{"compound": "cubic lanthanum oxide", "space_group": "Ia3̄, cubic", "system": "Sc substituting for La (ScLa) (site 2 of 2), 1 in 16", "method": "PBEsol", "theoretical widest gap near the Fermi level [eV]": 3.276, "theoretical gap between filled and empty levels [eV]": 3.276, "observed": "La2O3 (C-form, Ia-3): optical gap 5.6 eV (film, onset of strong absorption, UV absorption edge)"}
{"compound": "dhcp Pd", "space_group": "P63/mmc", "method": "PBE", "density of states within about 0.2 eV of the Fermi level [states/eV per atom]": 2.317, "mean Fermi velocity [10⁵ m/s]": 2.127}
{"compound": "sodium indate", "space_group": "R3̄m, rhombohedral", "system": "(101̄0) facet, 5.7 Å film", "method": "CHGNet 0.3.0 (machine-learned potential)", "surface energy [J/m2]": 1.31}
{"compound": "C15 HfZn2", "space_group": "Fd-3m", "system": "neutral B interstitial, 24-atom cell, Zn-rich", "method": "PET-OMAD-S (machine-learned potential)", "formation energy [eV]": 1.34}
{"compound": "Sn₂Zr₂S₅Se₃", "system": "2D sheet", "method": "PBE+SOC", "remark": "doubtful: it includes the strain energy of another functional's geometry", "formation energy [eV/atom]": -0.88}
{"compound": "Ag2BrI", "space_group": "R3m", "system": "(11-20) surface, 4.5 Å film", "method": "HSE06@PBE", "theoretical smallest direct gap [eV]": 3.243}
{"compound": "AgGaMg₄Li₂", "space_group": "P4/mmm, tetragonal", "method": "PBE+D3(BJ)", "theoretical band gap [eV]": 0.00}
{"compound": "MgZnO2", "space_group": "P3m1", "system": "(11-20) surface, 9.9 Å film", "method": "HSE06@PBE", "theoretical band gap [eV]": 3.75, "observed": "Mg0.5Zn0.5O (alloy): band gap 4.5 eV (film, metastable solid solution)"}
{"compound": "InScSiGeO₇", "space_group": "P1, triclinic", "system": "P substituting for O (PO) (site 2 of 7), 1 in 21", "method": "r2SCAN", "remark": "doubtful: it includes the strain energy of another functional's geometry", "substitution energy [eV]": 5.68}
{"compound": "alpha-germanium nitride", "method": "LDA", "theoretical widest gap near the Fermi level [eV]": 1.820, "theoretical gap between filled and empty levels [eV]": 1.820}
{"compound": "MgCaSr₂C₄O₁₂", "space_group": "Pm, monoclinic", "method": "TPSS", "electron effective mass [m_e]": 2.17}
{"compound": "SiSn", "space_group": "Pmm2, orthorhombic", "system": "(100) facet, 6.3 Å film, hydrogen-capped", "method": "PBEsol", "electron affinity [eV]": 3.34}
{"compound": "GeSi2N4", "space_group": "P21/m", "method": "HSE06@PBE", "theoretical smallest direct gap [eV]": 5.154}
{"compound": "Si₂GeO₆", "space_group": "C222, orthorhombic", "method": "PBE", "electron effective mass [m_e]": 0.56}
{"compound": "GeSc₂S₄", "space_group": "I4̄m2, tetragonal", "system": "(100) facet, 5.2 Å film", "method": "LDA", "electron affinity [eV]": 4.27}
{"compound": "wurtzite cadmium sulfide", "space_group": "P6₃mc, hexagonal", "system": "As substituting for S (AsS), 1 in 18", "method": "HSE06", "theoretical widest gap near the Fermi level [eV]": 1.000, "theoretical gap between filled and empty levels [eV]": 0.558, "net spin moment of the cell [μB]": 1, "largest spin moment on one atom [μB]": 0.279, "observed": "undoped CdS (P63mc): band gap 2.42 eV"}